r2SCAN gives HfNbInC in P63mc a formation enthalpy of -0.68 eV atom⁻¹.
strained cells' stresses (r2SCAN) gives BiRhTe in P213 an input longitudinal modulus for the AMSET calculation of 182 GPa.
Meep, on r2SCAN with the gap of HSE06 predicts that InAl3N4 in Cm has a flat-lens zone efficiency η under 532 nm illumination of 36.9 %.
linear response in r2SCAN predicts that monoclinic Ti2Zr2C3 in C2/m has an electron-phonon mass enhancement parameter λ of 0.28.
HSE06 predicts that KTP-type TlTiO5As has a calculated VBM–CBM gap of 4.36 eV.
r2SCAN+rVV10 gives triclinic Nb2SiTe4 (010) in P-1 an ionisation energy of 4.59 eV.
As measured, CaF2 (Fm-3m) has a volume of 13.59 Å³/atom (diffraction). r2SCAN+rVV10 gives Ni2In-type calcium fluoride in P6_3/mmc a V/N of 11.8 Å3/atom.
As measured, LiGaS2 (Pna21) has a band gap of 3.93 eV (300 K, optical absorption). HSE06 predicts that orthorhombic LiGaS2 (lithium thiogallate) in Pna2_1 has a calculated VBM–CBM gap of 4.24 eV.
r2SCAN+rVV10 gives monoclinic Ta3YO9 in P2_1/m a formation enthalpy of -3.36 eV atom⁻¹.
Boltzmann equation in r2SCAN predicts that freieslebenite PbAgSbS3 has a ⟨Γ/ω⟩ (phonon BTE, r2SCAN, 300 K) of 9.93 %.
r2SCAN0 predicts that orthorhombic Ba2GeO4 (barium orthogermanate) in Pnma has a static dielectric constant of 17.6.
r2SCAN+U gives Cu2MgO4 in I41/amd a magnetic moment of 0.00 μB per atom.
HSE06+D3 gives orthorhombic In2ZnCu2S5 in C222 a calculated E_g^dir of 1.62 eV, a ρ_calc of 4.75 g/cc and an energy relative to competing phases of 2 meV atom⁻¹.
the Boltzmann equation for a metal (r2SCAN, scaled by Ziman's formula, with PBEsol's spin-orbit correction) gives 1T-palladium ditelluride a r2SCAN Ziman electron-phonon resistivity at 77 K, SOC-corrected where applicable of 5.72 μΩ cm.
r2SCAN gives trigonal RuMo2Nb3 in P-3m1 (spin-orbit: if heavy) a ρ(300 K) for 8 nm × 8 nm wire (r2SCAN, SOC-corrected where applicable) of 19.7 μΩ cm.
r2SCAN, with independent particles gives tetragonal InZn5Ti6 in P4/mmm an extinction coefficient k of the film at 193 nm of 2.17 and a 193 nm refractive index (RI) of the film of 2.33.
Boltzmann equation in r2SCAN+U predicts that monoclinic MoGd2O6 in C2/c has a coherence fraction κ_C/κ_L at 300 K (r2SCAN+U, BTE) of 19.55 % and an average phonon linewidth-to-frequency ratio at 300 K from the Boltzmann transport equation with r2SCAN+U of 2.44 %.
r2SCAN+rVV10, without spin-orbit coupling, over all directions gives calcite-type InBO3 in R-3c an average electron effective mass of 0.45 m_e.
r2SCAN+D4 gives HfSeS in P3m1 a shear modulus G of 23 GPa and an E-modulus of 56 GPa.
r2SCAN with the coupling to phonons predicts that monoclinic TiSc2N3 in C2/m (spin-orbit: if heavy) has a Sommerfeld coefficient γ (r2SCAN, SOC-corrected where applicable) of 4.51 mJ/(mol K²).
r2SCAN predicts that AuAsO4 in C2/c has a magnetic moment of 0.00 μB per atom.
r2SCAN+U gives Fe13O15 in P-1 a V/N of 10.6 Å3/atom.
Boltzmann equation in r2SCAN gives monoclinic ZnCu2SiSe2S2 in Pc (temperature: 300) an average κ_L at 300 K (BTE, r2SCAN) of 4.63 W m⁻¹ K⁻¹, a smallest eigenvalue of the κ_L tensor at 300 K (r2SCAN-BTE) of 4.49 W m⁻¹ K⁻¹, a lattice thermal conductivity anisotropy ratio κ_max/κ_min at 300 K (BTE, r2SCAN) of 1.08, a ⟨Γ/ω⟩ (phonon BTE, r2SCAN, 300 K) of 2.79 % and an off-diagonal share of the lattice thermal conductivity at 300 K from r2SCAN Boltzmann transport of 2.87 %.
Measurements on ZrS2 (P-3m1) find a thermal conductivity of 2.22 W/(m K). Boltzmann equation in PET-MAD, on a structure that the potential relaxed and DFT didn't predicts that trigonal ZrS2 (zirconium disulfide) in P-3m1 (temperature: 300) has a mean lattice thermal conductivity κ_L at 300 K (BTE, machine learning potential) of 9.80 W m⁻¹ K⁻¹, an isotopically pure mean κ_L at 300 K (MLIP, BTE) of 9.96 W m⁻¹ K⁻¹, a MLIP-predicted mean relative line width of the phonon modes at 300 K from the Peierls-Boltzmann equation of 3.56 %, a coherence (tunnelling) conductivity normalised to total κ_L at 300 K (BTE, MLIP force constants) of 0.96 %, a fraction of the scattering of heat-carrying phonons arising from four-phonon (4ph) processes at 300 K in a Boltzmann transport calculation with a machine learning interatomic potential (MLIP) of 10.0 % and a phonon mean free path at 50% cumulative lattice thermal conductivity at 300 K (BTE, machine-learning potential) of 46.4 nm.